First-principles data

Cr2AlC MAX phase (P63/mmc) / HSEsol / shear modulus (isotropic average) 125 GPa / polycrystalline Young's modulus E 279 GPa / Poisson's ratio of a randomly oriented polycrystal 0.114 / elastic stiffness c11 293 GPa / elastic stiffness c12 40.6 GPa / elastic stiffness c13 39.3 GPa [observed: shear modulus 105 GPa (polycrystal, ultrasonic speeds of sound), Young's modulus 282 GPa (polycrystal, parallel to compaction direction, sample density 4.94 g/cm3), Poisson's ratio 0.2]
TbVO4 (I41/amd) / r²SCAN+D3 / unit-cell edge length a 7.135 Å / lattice constant c 6.281 Å [observed: a = 7.179, c = 6.324 Å (zircon)]
brucite Mg(OH)2 (P-3m1) / HSE06 hybrid DFT / highest zone-centre mode frequency (LO/TO splitting included) 3922 1/cm
monoclinic MoO2 (P21/c) / r²SCAN+D3 / total magnetic moment per atom 0.00 μB/atom
RbH2PO4 (I-42d) / PBE0 / unit-cell edge length a 7.630 Å / lattice constant c 7.327 Å [observed: a = 7.608, c = 7.296 Å (298 K)]
SrMgSnSe4 (Fdd2) / HSE06+D3 / unit-cell edge length a 21.409 Å / b 21.537 Å / lattice constant c 13.258 Å [observed: a = 21.76, b = 21.858, c = 13.406 Å (293 K, diffraction, on the paper's own axes)]
Heusler Pd2HfIn / SCAN / unit-cell edge length a 6.506 Å [observed: a = 6.53 Å (polycrystal, powder XRD)]
LiSrBO3 (P21/c), single point on the r2SCAN geometry / r²SCANh / calculated bandgap energy 6.02 eV [observed: LiSrBO3 (P21/c): optical gap 5.81 eV (powder, Gd-doped phosphor study, sol-gel, diffuse reflectance)]
natrotantite (Na2Ta4O11) / HSE06 hybrid DFT / calculated bandgap energy 5.07 eV [observed: band gap 4.1 eV (powder, UV-vis diffuse reflectance)]
cubic LiI / optB86b-vdW / formation energy from the elements -1.25 eV/atom [observed: formation enthalpy -64.8 kcal/mol (single crystal, 298 K)]
gamma TiAl / BEEF-vdW / formation energy from the elements -0.41 eV/atom [observed: formation enthalpy -72.7 kJ/mol]
NdVO4 (I41/amd) / B3LYP (remark: without LO-TO splitting) / maximum zone-center phonon frequency (no LO-TO splitting) 898 1/cm [observed: highest zone-centre phonon 871 cm⁻¹ (Raman)]